{"compound": "Mg2AlNbO6", "space_group": "Fm-3m, #225", "method": "HSE06 hybrid DFT", "mass density [g/cm³]": 4.094, "average nearest-neighbor distance [Å]": 2.013, "cell parameter a [Å]": 7.542, "⟨dNN⟩ (Mg site, 12-fold coordination) [Å]": 2.667}
{"compound": "RaAuSeF", "space_group": "P4/nmm, #129", "system": "-0.5% (110) biaxial strain", "method": "DFT (PBEsol)", "atomic volume [Å³/atom]": 22}
{"compound": "ScO2", "space_group": "P-1, #2", "method": "PET-MAD-S 1.6 (machine-learned potential)", "lowest optical-branch frequency at the BZ center (negative for an imaginary mode) [cm⁻¹]": 82.77}
{"compound": "Cd7S2Se2Te3", "space_group": "R3m, #160", "method": "PET-OMat-S (machine-learned potential)", "bulk modulus B0 [GPa]": 41}
{"compound": "ScRuCo2C", "space_group": "P4/mmm", "system": "+1% biaxial strain in the (001) plane", "method": "HSE06 hybrid DFT", "mean density of states in a window of roughly ±0.2 eV centred on EF [states/eV per atom]": 0.294, "spin polarisation near the Fermi level [%]": 35.78, "maximum spin magnetic moment on a single atom [Bohr magnetons]": 1.762}
{"compound": "Ti2VWN2", "space_group": "P4mm, #99", "method": "PBEsol+DMFT", "calculated band-gap energy [eV]": 0.0}
{"compound": "LiCaP", "space_group": "P4/nmm, #129", "method": "r2SCAN meta-GGA", "electron band mass [m0]": 0.26}
{"compound": "Ag6AsPS8", "space_group": "Pm, #6", "system": "-2.4% strain along [100], no Poisson relaxation", "method": "r2SCAN meta-GGA", "energy relative to the unstrained structure [meV atom⁻¹]": 1.838, "tension-positive uniaxial stress [GPa]": -1.043}
{"compound": "CdZn7S7Se", "space_group": "P3m1, #156", "method": "HSE06 hybrid DFT", "calculated smallest valence-to-conduction band gap at the same k-point [eV]": 1.842}
{"compound": "RbAgSc2S4", "space_group": "P-6m2, #187", "method": "r2SCAN meta-GGA", "one-third of the trace of the high-frequency dielectric tensor": 6.152, "direction-averaged n(0)": 2.480, "Δn (ne − no)": -0.261}
{"compound": "Mn10PbSi", "space_group": "C2/m, #12", "method": "BEEF-vdW", "remark": "doubtful: it includes the strain energy of another functional's geometry", "enthalpy of formation [eV/atom]": 0.3}
{"compound": "half-Heusler HfPtGe", "system": "+1.2% axial strain in the [001] direction", "method": "PET-OMAD-S (machine-learned potential)", "energy relative to the unstrained structure [meV atom⁻¹]": 0.996, "tension-positive uniaxial stress [GPa]": 1.391}
{"compound": "Mg3ZnSe4", "space_group": "Cm, #8", "method": "r2SCAN+D3(BJ)", "electron band mass [m0]": 0.20}
{"compound": "Zr2AgAl", "space_group": "P4/mmm, #123", "system": "+1.5% axial strain in the [110] direction", "method": "r2SCAN+SOC", "remark": "doubtful: the average over energy may be far from the value at the Fermi level itself, and can even change the other way", "mean density of states in a window of roughly ±0.2 eV centred on EF [states/eV per atom]": 0.798}
{"compound": "SrPt3Si2", "space_group": "P6/mmm, #191", "method": "TM", "remark": "doubtful", "mean density of states in a window of roughly ±0.2 eV centred on EF [states/eV per atom]": 0.544}
{"compound": "Al2InGa2As5", "space_group": "Cm", "method": "DFT (PBEsol)", "lowest optical-branch frequency at the BZ center (negative for an imaginary mode) [cm⁻¹]": 51.91}
{"compound": "CaPd2SiAs", "space_group": "I4mm, #107", "method": "PET-OMat-S (machine-learned potential)", "atomic volume [Å³/atom]": 18}
{"compound": "Sc4SnO8", "space_group": "C2/m", "method": "r2SCAN meta-GGA", "remark": "doubtful", "orientationally averaged effective hole mass (harmonic average) [m0]": 4.240}
{"compound": "Fe3GaSi2", "space_group": "P6/mmm, #191", "method": "r2SCAN meta-GGA", "enthalpy of formation [eV/atom]": -0.2}
{"compound": "BaPbI", "space_group": "R-3m, #166", "system": "+3% axial strain in the [11-20] direction", "method": "rVV10", "remark": "without LO-TO splitting", "highest Γ-point phonon frequency [cm⁻¹]": 112}
{"compound": "TaV4CN4", "space_group": "P3m1", "method": "mBEEF", "calculated band-gap energy [eV]": 0.0}
{"compound": "Rb2MoO2S2", "space_group": "C2/c, #15", "method": "HSE06 hybrid DFT", "⟨dNN⟩ (Rb site, 3-fold coordination) [Å]": 2.993}
{"compound": "NbB2", "space_group": "P6_3/mmc, #194", "method": "DFT (PBEsol)", "lowest optical-branch frequency at the BZ center (negative for an imaginary mode) [cm⁻¹]": 118.9}
{"compound": "CsIO3", "space_group": "R3m, #160", "lab value": "volume = 20.37 Å³/atom (296 K, diffraction)", "method": "DFT (PBEsol)", "atomic volume [Å³/atom]": 20}